## ordered PdGe$_{0.375}$Si$_{0.625}$ in Cm, monoclinic
PBEsol results
E$_{form}$: -0.6 eV atom⁻¹

## tetrataenite (NiFe), -4.5% (001) biaxial strain, out-of-plane dimension fixed
EAM (force field) results
lowest zone-center optical phonon frequency (negative if imaginary): 472.4 cm^-1

## CsBrF in I4/mmm, tetragonal, +0.75% equibiaxial strain in (001)
PBEsol results
unit-cell edge length a: 4.311 Å
lattice parameter c: 19.54 Å
density: 4.241 g/cm3
mean NN distance: 2.564 Å
shortest center-to-vertex distance in the F coordination polyhedron: 2.412 Å
longest F bond length in the first coordination shell: 2.412 Å

## Sc$_{3}$InAl$_{3}$N$_{7}$ in I4mm, tetragonal
PBEsol results
remark: without LO-TO splitting
highest phonon wavenumber at q = 0 (without LO–TO splitting): 831 cm^-1

## MgGa$_{2}$S$_{2}$Se$_{2}$ in C2, monoclinic
PBEsol results
unit-cell edge length a: 7.832 Å
b-axis lattice constant: 10.40 Å
lattice parameter c: 5.526 Å
density: 3.931 g/cm3
mean NN distance: 2.348 Å
angle between the a and c axes of the conventional cell: 133.6 degrees

## tetragonal Hf2AlAgO6 in P4/mmm
MACE-MPA-0 (machine-learned potential) results
average volume per atom: 13 Å3/atom

## Ag$_{2}$Cu$_{7}$Sn$_{2}$Bi in P3m1, trigonal
WC results
N(E) within ~0.4 eV of E$_{F}$: 0.250 states/eV per atom

## AlN, +1.6% strain applied along the [11$\bar{2}$0] axis
PBEsol results
average lateral strain: -0.421 %

## W$_{3}$Se$_{5}$S, freestanding sheet, isotropic in-plane strain of +1%
HSE06@PBE results
computed E$_{g}$: 2.1 eV

## CoAg2Cu5 in P3m1
r2SCAN results
computed E$_{g}$: 0.0 eV

## Fe$_{2}$LuSi$_{2}$ in I4/mmm, tetragonal
PBEsol results
density: 8.107 g/cm3
mean NN distance: 2.387 Å
unit-cell edge length a: 3.873 Å
lattice parameter c: 9.361 Å
mean distance d$_{avg}$ of the 16 nearest atoms from the Lu site: 3.020 Å
experimental value: a = 3.875, c = 9.869 Å (powder X-ray diffraction)

## WO2 in Pa-3
PBEsol results
incompressibility: 313 GPa

## NaGe$_{2}$N$_{3}$ in Cmc2$_{1}$, orthorhombic, -2.25% strain applied along the [010] axis
optB88-vdW results
computed E$_{g}$: 2.4 eV

## stannite Cu$_{2}$ZnGeSe$_{4}$, +1% equibiaxial strain in (001)
MACE-MPA-0 (machine-learned potential) results
E$_{strain}$: 0.908 meV atom⁻¹
avg. in-plane stress (+ = tension): 0.638 GPa

## Ge$_{2}$Si in Imm2, orthorhombic, P = 4 GPa
PBEsol results
directionally averaged hole effective mass (harmonic mean): 0.135 m0

## ordered CsSnBr$_{1.5}$I$_{1.5}$ in Pmmm, orthorhombic, +0.75% equibiaxial strain in (001)
LDA results
average volume per atom: 42 Å3/atom